Calculated properties

Formula & Space group & Functional & Remark & Result & observed \\
\hline
C$_{14}$H$_{10}$N$_2$O$_4$PtS$_4$ & P$\bar{1}$ & r²SCAN+rVV10 & - & gap slope with pressure 22.4 meV/GPa; calculated gap slope with log volume -0.36 eV; calculated least direct gap slope with log volume 0.08 eV; hydrostatic bulk modulus 16.2 GPa & - \\
MgScRhO$_4$ & Imma & r²SCAN & - & gap slope with pressure 9.9 meV/GPa; calculated gap slope with log volume -1.62 eV; calculated least direct gap slope with log volume -1.62 eV; hydrostatic bulk modulus 163 GPa & - \\
YPO$_4$ & P2$_1$/c & r²SCAN & - & gap slope with pressure 28.8 meV/GPa; calculated gap slope with log volume -3.91 eV; calculated least direct gap slope with log volume -4.29 eV; hydrostatic bulk modulus 136 GPa & YPO4 (zircon, I41/amd): bulk modulus 149 GPa (300 K, synchrotron powder XRD) \\
C$_{14}$H$_8$ClCuN$_5$O$_4$ & Cc & r²SCAN+rVV10 & - & gap slope with pressure -28.1 meV/GPa; calculated gap slope with log volume 0.43 eV; calculated least direct gap slope with log volume 0.70 eV; hydrostatic bulk modulus 15.5 GPa & - \\
Cs$_2$Al$_2$Si$_3$O$_{10}$ & Fdd2 & r²SCAN & - & gap slope with pressure 213 meV/GPa; calculated gap slope with log volume -6.48 eV; calculated least direct gap slope with log volume -6.48 eV; hydrostatic bulk modulus 30.4 GPa & - \\
SrAuTeO$_6$ & C2 & r²SCAN & - & gap slope with pressure 1.2 meV/GPa; calculated gap slope with log volume -0.10 eV; calculated least direct gap slope with log volume -0.21 eV; log moment slope with log volume 0.06; hydrostatic bulk modulus 85.5 GPa & - \\
NaPt$_2$Se$_3$ & P6$_3$mc & r²SCAN & - & gap slope with pressure -22.9 meV/GPa; calculated gap slope with log volume 0.71 eV; calculated least direct gap slope with log volume 0.74 eV; hydrostatic bulk modulus 31.2 GPa & - \\
γ-In$_2$Se$_3$ & P6$_1$ & r²SCAN+rVV10 & - & gap slope with pressure -12.4 meV/GPa; calculated gap slope with log volume 0.34 eV; calculated least direct gap slope with log volume 0.34 eV; hydrostatic bulk modulus 27.7 GPa & bulk modulus 28.2 GPa (powder, synchrotron X-ray diffraction to 3 GPa) \\
C11H7ClN4O & P-1 & r²SCAN+rVV10 & - & gap slope with pressure -98.2 meV/GPa; calculated gap slope with log volume 1.31 eV; calculated least direct gap slope with log volume 1.56 eV; hydrostatic bulk modulus 13.4 GPa & - \\
YZrSbO$_6$ & P$\bar{3}$1c & r²SCAN & - & gap slope with pressure 33.5 meV/GPa; calculated gap slope with log volume -4.85 eV; calculated least direct gap slope with log volume -4.85 eV; hydrostatic bulk modulus 145 GPa & - \\
BaSrCaSeO$_6$ & F$\bar{4}$3m & r²SCAN & - & gap slope with pressure 66.2 meV/GPa; calculated gap slope with log volume -8.41 eV; calculated least direct gap slope with log volume -8.41 eV; hydrostatic bulk modulus 127 GPa & - \\
MnGa$_2$Te$_3$S & P1 & r²SCAN+rVV10 & - & gap slope with pressure -60.1 meV/GPa; calculated gap slope with log volume 2.08 eV; log moment slope with log volume 0.08; hydrostatic bulk modulus 34.6 GPa & - \\
Ag$_5$(PO$_4$)Te & P4/nmm & r²SCAN & - & gap slope with pressure -13.8 meV/GPa; calculated gap slope with log volume 0.92 eV; calculated least direct gap slope with log volume -0.39 eV; hydrostatic bulk modulus 66.7 GPa & - \\
AlTi2O4 & I-4 & r²SCAN+U & - & gap slope with pressure -5.3 meV/GPa; calculated gap slope with log volume 1.05 eV; calculated least direct gap slope with log volume 0.88 eV; log moment slope with log volume 0.51; hydrostatic bulk modulus 200 GPa & - \\
Ba$_6$PtTi$_5$O$_{18}$ & P3m1 & r²SCAN & - & gap slope with pressure -27.7 meV/GPa; calculated gap slope with log volume 3.64 eV; hydrostatic bulk modulus 131 GPa & - \\
C$_8$H$_{14}$N$_4$O & P$\bar{1}$ & r²SCAN+rVV10 & - & gap slope with pressure -11.6 meV/GPa; calculated gap slope with log volume 0.13 eV; calculated least direct gap slope with log volume 0.50 eV; hydrostatic bulk modulus 11.2 GPa & - \\
MnBr$_2$ & R$\bar{3}$m & r²SCAN+U+rVV10 & - & gap slope with pressure -77.9 meV/GPa; calculated gap slope with log volume 1.55 eV; calculated least direct gap slope with log volume 1.30 eV; log moment slope with log volume 0.02; hydrostatic bulk modulus 19.9 GPa & MnBr2 (P-3m1): bulk modulus 18.7 GPa \\
C$_6$H$_7$Cl$_2$N & P$\bar{1}$ & r²SCAN+rVV10 & - & gap slope with pressure 11.6 meV/GPa; calculated gap slope with log volume -0.18 eV; calculated least direct gap slope with log volume -0.32 eV; hydrostatic bulk modulus 15.8 GPa & - \\
Ag$_2$NiCr$_2$S$_6$ & C2/m & r²SCAN & - & gap slope with pressure 33.9 meV/GPa; calculated gap slope with log volume -1.17 eV; calculated least direct gap slope with log volume -0.25 eV; log moment slope with log volume 0.12; hydrostatic bulk modulus 34.4 GPa & - \\
MgCr$_2$F$_{12}$ & P$\bar{1}$ & r²SCAN+U+rVV10 & - & gap slope with pressure -39.9 meV/GPa; calculated gap slope with log volume 0.89 eV; calculated least direct gap slope with log volume 1.07 eV; log moment slope with log volume -0.02; hydrostatic bulk modulus 22.2 GPa & - \\
Sr$_2$PrSbO$_6$ & P2$_1$/c & r²SCAN & 4f levels left out & gap slope with pressure 39.2 meV/GPa; calculated gap slope with log volume -5.26 eV; calculated least direct gap slope with log volume -5.92 eV; hydrostatic bulk modulus 134 GPa & - \\
Na$_2$PdS$_2$ & Cmc2$_1$ & r²SCAN & - & gap slope with pressure 10.9 meV/GPa; calculated gap slope with log volume -0.45 eV; calculated least direct gap slope with log volume -0.70 eV; hydrostatic bulk modulus 41.5 GPa & - \\
thortveitite-type Ca$_2$As$_2$O$_7$ & C2/m & r²SCAN & - & gap slope with pressure 50.8 meV/GPa; calculated gap slope with log volume -4.43 eV; calculated least direct gap slope with log volume -4.35 eV; hydrostatic bulk modulus 87.3 GPa & - \\
La$_3$BiO$_6$ & R$\bar{3}$ & r²SCAN & - & gap slope with pressure -1.9 meV/GPa; calculated gap slope with log volume 0.23 eV; calculated least direct gap slope with log volume -0.09 eV; hydrostatic bulk modulus 120 GPa & - \\